First-principles data

In₅Al₂As₅Sb₂ (R3m) by GGA-PBEsol → volume per atom 28 Å³ per atom
NbReS₂Se₂ (R3m) by optB88-vdW → volume per atom 20 Å³ per atom
AlB₅N₆ (R32), -1.6% uniaxial strain along [11-20] by GFN1-xTB (tight binding) (remark: doubtful: it relaxed to a cell whose proportions differ from the given one's by over 8%) → volume per atom 10 Å³ per atom
Sc₂O₃ (R3m), -0.5% uniaxial strain along [1-100] by rigid-ion Morse (force field) → volume per atom 13 Å³ per atom [measured: unstrained Sc2O3 (Ia-3): volume = 11.96 Å³/atom (diffraction)]
Zn2HfSnO6 (R3), -0.5% uniaxial strain along [0001] by GGA-PBE → volume per atom 12 Å³ per atom
LaScAl2O6 (I-42m) by MACE-MPA-0 (machine-learned potential) → volume per atom 10 Å³ per atom
Ge7Sn (Cm) by LDA → volume per atom 24 Å³ per atom
ordered PbSe₀.₅Te₀.₅ (R3̄m), +1% biaxial strain in the (0001) plane by GFN1-xTB (tight binding) → volume per atom 28 Å³ per atom